| Crystal | Space group | Functional | Volume [Å³/atom] | lab value |
|---|---|---|---|---|
| rhombohedral Y2O3 | No. 167 | r2SCAN meta-GGA | 14.6 | Y2O3 (Ia-3): volume 15.07 Å³/atom (298 K, diffraction) |
| rhombohedral Th4Nd3N7 | No. 146 | r2SCAN meta-GGA | 17.2 | - |
| Ta6WMnFe8Sb8 | F-43m | r2SCAN meta-GGA | 17.1 | - |
| K3V5O14 | P-1 | r2SCAN+rVV10 | 14.7 | K3V5O14 (P31m): volume 14.72 Å³/atom (100 K, diffraction) |
| tetragonal AlFeGe | No. 107 | r2SCAN meta-GGA | 13.1 | - |
| ReRuOsB6 | Amm2 | r2SCAN meta-GGA | 9.0 | - |
| Li3Ta3OS2F12 | Cc | r2SCANh | 16.9 | - |
| Cu5Zn4Al | P4/m | r2SCAN meta-GGA | 12.5 | - |